crystal & space group & system & functional & remark & result & expt. \\
\hline
Cs2ZnPb & Cmcm & - & r²SCAN & - & mean atomic volume 45.3 Å³/atom & - \\
MgMo2O4 & Fd-3m & u: 4.2, double counting: following, bands: r2scan, kelvin: 600, wavelength: 633 & r2SCAN+DMFT at 600 K with U = 4.2 eV and no U on the anions & as a metal, which may be false & PM-phase bandgap Eg in the DMFT calculation of optical spectra 0.0 eV; DMFT-calculated reflectivity R at λ = 633 nm 26 %; α_DMFT(λ = 633 nm) 21.8 per μm; DMFT optical conductivity integrated up to 0.5 eV, normalized to the band-structure value 69 %; DMFT solar absorptance of a flat metal surface 58 %; visible light transmittance of a 10 nm metal film (DMFT) 84 % & - \\
Rh₂Ge & Fm3̄m & - & r²SCAN & - & α²F-weighted log-average phonon energy from r2SCAN 12.7 meV; r2SCAN London penetration depth λL in the clean limit 31 nm; clean-limit coherence length (r2SCAN) 7542 nm; λ⟨ω²⟩ (r2SCAN) 97 meV² & - \\
Fe6GeSi & P4/mmm & - & r2SCAN+DMFT at 600 K with a fixed double counting, paramagnetic, with an assumed rate for phonons & - & DMFT resistivity at 600 K 151 uOhm cm; DFT+DMFT thermopower S(600 K) -17 μV/K & - \\
AgInS₂ & Pna2₁ & - & HSE06 & - & theoretical energy gap 1.61 eV & band gap 2.01 eV (10 K, photoluminescence) \\
LiCaAlBi2 & P3m1 & - & HSE06 & - & mean atomic volume 28.1 Å³/atom & - \\
CuIn₂S₄ & Fd3̄m & spin-orbit: if heavy & isotropic Eliashberg theory in r2SCAN & - & superconducting critical temperature Tc from the isotropic Eliashberg equations 0.0 K & - \\
NiMnO₂ & R3̄m & - & r2SCAN+U & - & largest site-resolved magnetic moment 4.20 Bohr magnetons; magnetic polarization J 0.00 T; energetic preference for ferromagnetism over the lowest-lying alternative ordering -93 meV per magnetic atom & - \\
ZnGa₂GeN₄ & Cmc2₁ & - & r²SCAN & - & E_form -0.46 eV atom⁻¹ & - \\
RbAg2TaTe4 & Pna21 & - & HSE06 & - & theoretical energy gap 1.97 eV & - \\
Ba2Cd(BO3)2 & Ccce & - & r2SCAN0 & - & E_form -2.64 eV atom⁻¹ & - \\
Y₂O₂S & Immm & - & HSE06 & - & magnetic moment 0.00 μ_B/atom & - \\
Cu₃ZnGa₃ & P4mm & - & r²SCAN & - & theoretical energy gap 0.00 eV & - \\
TmLuO₃ & R3̄ & - & HSE06+D3 & 4f levels left out & theoretical minimum vertical gap between the valence and conduction bands 6.09 eV & - \\
La₃YSi₈ & P4̄m2 & spin-orbit: if heavy & anisotropic Eliashberg theory in r2SCAN & - & anisotropic Eliashberg Tc with the r2SCAN functional (incl. SOC correction, if any) 2.6 K & - \\
MgCdI4 & P-3m1 & - & r2SCAN+rVV10 & - & calculated density 5.08 g/cm^3; energy relative to competing phases 2 meV/atom; cohesive energy 2.46 eV atom⁻¹ & - \\
Sb₂O₃F₃ & R32 & start: PBEsol & G₀W₀@PBEsol & - & G0W0 quasiparticle weight at the Fermi level (PBEsol starting point) 0.55; quasiparticle band narrowing at the Fermi energy (G₀W₀ on top of PBEsol) -11 %; PBEsol+G0W0 occupied QP bandwidth 1.53 eV & - \\
herzenbergite (SnS) & - & (011) face & r2SCAN+rVV10 & - & specific surface energy 0.41 J m-2 & - \\
TiSnO₄ & Cmmm & - & r2SCAN, of the electrons alone, at long wavelengths & - & optical birefringence 0.292; refractive index n 2.288 & - \\
Cs₂Rb₂Ag₂In₅GaTe₁₂ & C2/c & - & HSE06 & - & theoretical energy gap 1.91 eV & - \\
delafossite AgInO₂ & - & - & full matrix elements in PBEsol, on HSE06's bands & - & electron mobility calculated with full electron–phonon matrix elements 380 cm2/V·s & - \\
CuBe₂CoO₄ & P3̄m1 & temperature: 300 & Boltzmann equation in the hybrid HSE06 & - & mean phonon thermal conductivity at room temperature from Boltzmann transport with the HSE06 hybrid functional 124.83 W/m-K; κL along the lowest-κ direction at room temperature (HSE06, BTE) 62.89 W/m-K; max/min LTC anisotropy at room temperature (DFT-HSE06 + BTE) 2.48; average phonon broadening relative to mode frequency at room temperature from the BTE with the HSE06 hybrid functional 0.33 %; relative coherence contribution to the lattice thermal conductivity at room temperature (BTE, HSE06) 0.12 % & - \\
Sc₂RuSi & Fm3̄m & - & r²SCAN & - & E_form -0.62 eV atom⁻¹ & - \\
NaDyF4 & P3 & - & HSE06 & 4f levels left out & theoretical minimum vertical gap between the valence and conduction bands 9.72 eV & - \\